[HISS] Ge2N2O (space group Cmc21), under uniaxial strain of -1% in the [010] direction: calculated band gap = 5.41 eV
[DD-PBE0] ordered Mg0.25Cd0.75S (space group P-43m), -2.4% equibiaxial strain in (001): calculated smallest direct gap = 2.955 eV
[mBEEF] Hf3O8Sn (space group I-42m), +1.2% equibiaxial strain in (001): volume = 11.3 Å³ per atom
[HSE06] AsCs2Li4Sb (space group Pmm2) (remark: without LO-TO splitting): highest zone-center phonon = 436 cm⁻¹
[BEEF-vdW] Na5Sn2 (space group R-3m): formation energy = -0.17 eV per atom
[PBEsol+SOC] IrLiSiZr (space group F-43m): calculated smallest direct gap = 1.872 eV
[BLYP] Mg2Na2PSb (space group P4mm): hole mass (harmonic mean over directions) = 0.506 m_e, shear modulus (Hill average) = 14.67 GPa, Young's modulus (Hill average) = 37.74 GPa, elastic constant C11 = 67.51 GPa, elastic constant C12 = 4.62 GPa
[r²SCAN] ordered MgSe0.5S1.5 (space group Pm) (remark: doubtful): hole mass (harmonic mean over directions) = 0.651 m_e
[PBEsol] B19 VPt (space group Pmma): lattice constant a = 4.351 Å, lattice constant b = 2.670 Å, lattice constant c = 4.746 Å, density = 14.82 g/cm³, mean distance to the nearest neighbour = 2.650 Å; vs measured: a = 4.413, b = 2.693, c = 4.767 Å (X-ray powder diffraction, on the paper's own axes)
[HSE06] ordered Cd0.25Zn0.75S (space group Pmm2): calculated smallest direct gap = 2.909 eV; vs measured: Cd0.25Zn0.75S (alloy, P63mc): band gap 3.2 eV (film, optical absorption)
[PBEsol] Ni2Ti (space group Fd-3m): density of states within about 0.2 eV of the Fermi level = 1.325 states/eV per atom
[PBEsol+D3] Rb4AuI3 (space group Cmmm): calculated band gap = 3.32 eV